First-principles data

LaYAl$_2$O$_6$ (R32, no. 155), ε_[0001] = +2%, uniaxial by PET-MAD-S 1.6 (machine-learned potential) => volume per atom 10.7 Å³ per atom
SnGeN2 (Ima2), -1.5% biaxial strain in the (010) plane by DFT (PBE) => longest N bond length in the first coordination shell 1.912 Å, lattice strain perpendicular to the (010) planes 0.916 %
SnGe$_2$Si$_3$N$_8$ (Pm, no. 6) by DFT (PBE) => v$_t$ (polycrystal) 4.220 km s⁻¹, elastic-constant Debye temperature T$_D$ 608.4 K
L12 Ni3Pd (Pm-3m) by PET-OMat-S (machine-learned potential) => longitudinal wave velocity of the polycrystalline aggregate 5.488 km s⁻¹, v$_t$ (polycrystal) 2.860 km s⁻¹, elastic-constant Debye temperature T$_D$ 416.2 K
InGaSe2, sheet, +3.2% uniaxial strain along a shortest lattice vector by HSE03 (remark: doubtful) => E$_{vac}$ − E$_{VBM}$ 6.20 eV
W$_2$MoO$_9$ (Cmmm, no. 65), ε_[001] = -1.6%, uniaxial by DFT (PBE) (remark: doubtful) => electron effective mass 0.23 m0
elpasolite Cs$_2$LiYCl$_6$, +1% (110) biaxial strain, out-of-plane dimension fixed by DFT (PBE) => ⟨d$_{NN}$⟩ 2.876 Å, minimum distance from Y to its nearest neighbors 2.653 Å, longest Y bond length in the first coordination shell 2.653 Å
PdFe$_3$ (Fm-3m, no. 225) by PET-OMat-S (machine-learned potential) => volume per atom 12.9 Å³ per atom; vs experiment: PdFe3 (Pm-3m): volume = 13.91 Å³/atom (diffraction)